| compound | symmetry | case | lab value | method | remark | result |
|---|---|---|---|---|---|---|
| LuBiO2 | R-3m | calculated at 300 K | - | r²SCAN | metallic, and in good metals electrons carry most of the heat; the lattice part leaves out scattering by electrons, so may be too high | lattice thermal conductivity (κ_l) along [100] 7.5 W/m-K; lattice thermal conductivity κ_l in the b direction 7.5 W/m-K; κ_L,c 6.8 W/m-K |
| ilmenite-type KSbO3 | - | calculated at 600 K | - | r²SCAN | - | phononic part of the thermal conductivity 3.2 W/m-K; phonon thermal conductivity of the isotopically pure crystal 3.2 W/m-K; phonon thermal conductivity for a grain size of 100 nm 2.5 W/m-K; lattice thermal diffusivity α_L 1.3 mm²/s; isochoric heat capacity per unit volume 2.50 MJ/(m³ K); heat-capacity-weighted relative anharmonic linewidth (% of phonon frequency) 3.6 |
| SrPd4O8 | R-3m | at 600 K | - | r²SCAN | - | phononic part of the thermal conductivity 4.3 W/m-K; phonon thermal conductivity of the isotopically pure crystal 4.3 W/m-K; phonon thermal conductivity for a grain size of 100 nm 3.7 W/m-K; lattice thermal diffusivity α_L 1.7 mm²/s; isochoric heat capacity per unit volume 2.53 MJ/(m³ K); heat-capacity-weighted relative anharmonic linewidth (% of phonon frequency) 2.9 |
| Cu3NbTeSe3 | R3m | at 600 K | - | r²SCAN | - | lattice thermal conductivity (κ_l) along [100] 2.1 W/m-K; lattice thermal conductivity κ_l in the b direction 2.1 W/m-K; κ_L,c 2.3 W/m-K |
| BiInTe | Pnma | at 300 K | - | r2SCAN+rVV10 | - | phononic part of the thermal conductivity 2.4 W/m-K; phonon thermal conductivity of the isotopically pure crystal 2.4 W/m-K; phonon thermal conductivity for a grain size of 100 nm 1.5 W/m-K; lattice thermal diffusivity α_L 2.1 mm²/s; isochoric heat capacity per unit volume 1.17 MJ/(m³ K); heat-capacity-weighted relative anharmonic linewidth (% of phonon frequency) 1.0 |
| 3R-MoS2 | R3m | at 300 K | MoS2 (P63/mmc): thermal conductivity 52 W/(m K) (in the basal plane, 298 K, few-layer, laser-power-dependent Raman), thermal conductivity 4.75 W/(m K) (along c, 295 K, time-domain thermoreflectance) | r2SCAN+rVV10 | - | lattice thermal conductivity (κ_l) along [100] 100 W/m-K; lattice thermal conductivity κ_l in the b direction 100 W/m-K; κ_L,c 3.0 W/m-K |
| Mg2TaVO6 | R3 | calculated at 300 K | - | r2SCAN+U | - | phononic part of the thermal conductivity 6.8 W/m-K; phonon thermal conductivity of the isotopically pure crystal 6.8 W/m-K; phonon thermal conductivity for a grain size of 100 nm 4.1 W/m-K; lattice thermal diffusivity α_L 2.3 mm²/s; isochoric heat capacity per unit volume 2.95 MJ/(m³ K); heat-capacity-weighted relative anharmonic linewidth (% of phonon frequency) 2.1 |
| AgNiPd2O6 | C2/m | calculated at 600 K | - | r2SCAN+U | - | lattice thermal conductivity (κ_l) along [100] 4.4 W/m-K; lattice thermal conductivity κ_l in the b direction 4.5 W/m-K; κ_L,c 0.98 W/m-K |